Within DFT-HSE06, tetragonal lanthanum copper oxysulfide (P4/nmm) is found to have a cell volume per atom of 17.0 Å^3/atom. As measured, it has a volume of 17.00 Å³/atom (diffraction).